First-principles data

We ran r2SCAN on the (10-10) face of Mg2SnS3 (P-3m1) (16.4 Å thick film) and found that its mean nearest-neighbour distance is 2.531 Å, its vertical distance between the film's topmost and bottommost nuclei is 15.70 Å and its separation of the closest pair of atoms is 2.310 Å.
When a neutral Al vacancy (site 4 of 5) in InAl5N6 (Cm) (36-atom cell) is calculated with r2SCAN, the average outward displacement of the defect's nearest neighbors is 0.224 Å and the largest atomic shift in the host crystal is 0.323 Å.
When Al_i⁰ in InAl4P3As2 (Cm) (30 atoms per supercell, pure elements as reference) is calculated with SCAN (remark: doubtful: it includes the strain energy of another functional's geometry), the formation energy E_f is 3.38 eV.
When the (100) surface of Y2ScInN4 (I-4m2) (7.2 Å film) is calculated with MACE-MPA-0 (machine-learned potential), the surface energy per unit area is 0.97 J/m^2.
When N_Ge in ordered Si0.5Ge0.5 (Imm2) (-1% biaxial strain in the (001) plane ({100} in the parent tetragonal cell), 1/16 doping) is calculated with PBE, the ΔE_sub is 0.55 eV.
We ran PBE on a thin (100)-oriented layer of PtZnAl4 (roughly 9 angstroms thick) and found that its mean density of states in a window of roughly ±0.2 eV centred on E_F is 0.395 states/eV per atom.
We ran PBE on Ga_Si in LuScSi2O7 (C2) (1 out of 8) and found that its calculated largest spacing between adjacent energy levels near the Fermi level is 4.691 eV and its calculated E_LUMO − E_HOMO is 0.000 eV.
When a nanosheet of InB2N3 (R-3c) (2L) is calculated with HSE06@PBE, the ionization potential is 6.26 eV.
When a nanosheet of TiSnS4 (P2/m) (4L) is calculated with LDA (remark: doubtful), the mean density of states in a window of roughly ±0.2 eV centred on E_F is 0.198 states/eV per atom.
When Cd_Se⁰ (site 4 of 4) in ordered Cd0.75Zn0.25Se (P3m1) (32-site supercell) is calculated with HSE06@PBE, the calculated largest spacing between adjacent energy levels near the Fermi level is 1.429 eV and the calculated E_LUMO − E_HOMO is 0.000 eV.
We ran PET-MAD-S 1.6+D3(BJ) (machine-learned potential) on the (11-20) surface of wurtzite ZnS (P63mc) (5.7 Å film) and found that its surface energy per unit area is 0.69 J/m^2.
We ran PBE on Al_Zn (site 3 of 4) in Mg3CdZn4S8 (Pm) (dopant: Al, 12.5%) and found that its unit cell dimension a is 6.856 Å, its cell length b is 3.990 Å, its lattice parameter c is 12.97 Å, its average nearest-neighbor distance at the 4-coordinate dopant site is 2.318 Å and its volumetric strain based on volume per atom is 0.955 %.
When a nanosheet of ordered InTe0.5S0.5 is calculated with MACE-MPA-0+D3(BJ) (machine-learned potential), the E_f is -0.35 eV per atom.
When the (11-20) face of ScInO3 (R-3) (10.7 Å thick film) is calculated with MACE-MPA-0 (machine-learned potential), the surface energy per unit area is 1.33 J/m^2.
We ran PBE on Cu_Mg in MgCdSTe (P3m1) (biaxially strained by +1% in the ordered crystal's own (0001) plane, 1 out of 9) and found that its calculated largest spacing between adjacent energy levels near the Fermi level is 0.336 eV and its calculated E_LUMO − E_HOMO is 0.000 eV.
When the (100) face of ordered Sn0.5Si0.5 (Pmma) (hydrogen-terminated film, 8.5 Å thick) is calculated with PBE, the workfunction is 3.90 eV.
When the (001) face of bcc Fe (9.8 Å thick film) is calculated with PBEsol, the mean nearest-neighbour distance is 2.416 Å and the separation of the closest pair of atoms is 2.412 Å.
We ran AM05 on the (0001) face of ScZn3 (P6_3/mmc) (4.4 Å thick film) and found that its calculated band gap is 0.00 eV.
We ran PBE+D3(BJ) on a nanosheet of Janus SnSSe (P3m1) (2L) (remark: doubtful) and found that its CBM depth below vacuum is 5.54 eV.
In experiments on CaIrO3 (Cmcm), the saturation moment per atom is 0.008 μB (polycrystal, 5 K, SQUID magnetometry). We ran PBEsol on CaIrO3 (Cmcm) and found that its net spin moment is 0.08 μ_B/atom.
When the (0001) face of NaBi3 (P6_3/mmc) (5.6 Å thick film) is calculated with PBE+D3(BJ), the workfunction is 3.58 eV.
In experiments on bulk AlN (P63mc), the band gap is 6.1 eV (direct). When the (11-20) face of 2H-AlN (9.4 Å thick film) is calculated with r2SCAN, the calculated smallest direct gap is 3.534 eV.
We ran PBE on rock salt CdO (remark: doubtful) and found that its mean density of states in a window of roughly ±0.4 eV centred on E_F is 0.050 states/eV per atom.
We ran PET-OMat-S (machine-learned potential) on the (11-20) surface of ScGaN2 (P3m1) (8.4 Å film) and found that its surface energy per unit area is 1.31 J/m^2.
In the lab, GeTe (Fm-3m) shows a volume of 27.16 Å³/atom (diffraction). When cubic GeTe (Fm-3m) is calculated with MACE-MPA-0 (machine-learned potential), the mean atomic volume is 27.1 Å3/atom.
When Si2CGe (I-42d) is calculated with MACE-MPA-0 (machine-learned potential), the elastic stiffness constant C44 is 55.32 GPa, the ν_VRH is 0.348, the hardness (Vickers, empirical estimate) is 5.863 GPa, the polycrystalline longitudinal sound velocity is 6.550 km/s, the transverse sound velocity v_t of the polycrystalline aggregate is 3.163 km/s and the Debye temperature from elastic wave velocities is 428.6 K.
We ran PBEsol on a thin (001)-oriented layer of FeB (roughly 8 angstroms thick) and found that its unit cell dimension a is 2.943 Å, its cell length b is 5.348 Å, its mean nearest-neighbour distance is 1.907 Å and its height difference Δz between the highest and lowest atoms is 6.885 Å.
We ran PBEsol on Sb substituting for Sn in a sheet of SnO (12.5% Sb) (remark: doubtful) and found that its workfunction is 2.82 eV.
When the (100) surface of TiMoSi2 (Pmn21) (7.9 Å film) is calculated with PBEsol, the surface energy per unit area is 2.20 J/m^2.
In experiments on LiNbO3 (R3c), the static permittivity is 28 (single crystal, along polar axis). When ilmenite-type LiNbO3 is calculated with PBEsol, the static dielectric constant κ is 21.9.
We ran PBEsol on the (100) surface of YAl3N4 (C2/m) (19.8 Å film) and found that its CBM depth below vacuum is 2.57 eV.
We ran PBEsol on a thin (110)-oriented layer of YAuPb (roughly 10 angstroms thick) and found that its unit cell dimension a is 4.760 Å, its cell length b is 6.731 Å, its mean nearest-neighbour distance is 2.867 Å and its height difference Δz between the highest and lowest atoms is 7.738 Å.